Simulation summary

We ran GFN1-xTB (tight binding) on wurtzite indium mononitride (-0.8% axial strain in the [11-20] direction) (remark: without LO-TO splitting) and found that its highest zone-center phonon is 433 cm-1. When InN (F-43m) is measured, the highest zone-centre phonon is 457 cm⁻¹ (film, Raman scattering).
We ran PET-MAD-S 1.6+D3(BJ) (machine-learned potential) on tetragonal tantalum monophosphide (TaP) [I4_1md, No. 109] (-0.8% axial strain in the [110] direction) (remark: without LO-TO splitting) and found that its highest zone-center phonon is 406 cm-1. As measured, unstrained TaP (I41md) has a highest zone-centre phonon of 411 cm⁻¹ (single crystal, Raman at room temperature).
When orthorhombic VRuNiAu [Pmmm, No. 47] is calculated with DFT (r2SCAN) (remark: doubtful; without LO-TO splitting), the highest zone-center phonon is 231 cm-1.
We ran DFT-PBEsol on rhombohedral MgSc2O [R3m, No. 160] (remark: without LO-TO splitting) and found that its highest zone-center phonon is 444 cm-1.
When B2 nickel monoaluminide (uniaxial ε_[110] = +2%, ε_⊥ = 0) is calculated with DFT-PBEsol (remark: without LO-TO splitting), the highest zone-center phonon is 305 cm-1.
When cubic Ba2ZrNbO6 [Fm-3m, No. 225] is calculated with DFT (LDA) (remark: without LO-TO splitting), the highest zone-center phonon is 790 cm-1.
We ran hybrid DFT (HSE06) on monoclinic disilver carbonate (pressure: 10 GPa) (remark: without LO-TO splitting) and found that its highest zone-center phonon is 1621 cm-1.
We ran DFT (r2SCAN) on monoclinic MoAsP [C2/m, No. 12] (remark: without LO-TO splitting) and found that its highest zone-center phonon is 348 cm-1.
When Sc2Se [I4/mmm] is calculated with HISS (remark: without LO-TO splitting), the highest zone-center phonon is 329 cm-1.
When Mg4Mn4Si3Ge [I4mm] (+1% uniaxial strain along [110]) is calculated with DFT-PBEsol (remark: not the ground state; without LO-TO splitting), the highest zone-center phonon is 376 cm-1.
We ran SevenNet-0 (machine-learned potential) on monoclinic WInO4 [P2_1/c, No. 14] (remark: without LO-TO splitting) and found that its highest zone-center phonon is 712 cm-1.
When Ge5SSe3Te [R3m] is calculated with DFT (LDA) (remark: without LO-TO splitting), the highest zone-center phonon is 244 cm-1.
When tetragonal ZrNi6Al [P4/mmm, No. 123] (-1.5% isotropic strain within the (110) plane) is calculated with MACE-MPA-0 (machine-learned potential) (remark: without LO-TO splitting), the highest zone-center phonon is 306 cm-1.
When BaSrBi10 [C2/m] (+4.5% shear strain between [010] and [100]) is calculated with PET-OMat-S (machine-learned potential) (remark: doubtful: it relaxed to a cell whose proportions differ from the given one's by over 8%; without LO-TO splitting), the highest zone-center phonon is 98 cm-1.
We ran DFT-PBEsol on tetragonal Si3Ge2Sn [I-4m2, No. 119] (remark: without LO-TO splitting) and found that its highest zone-center phonon is 450 cm-1.
We ran DFT-PBEsol on monoclinic ordered Zn0.5Cd0.5Ga2O4 [C2/m, No. 12] (+3.6% [001]/[010] shear strain) (remark: without LO-TO splitting) and found that its highest zone-center phonon is 676 cm-1.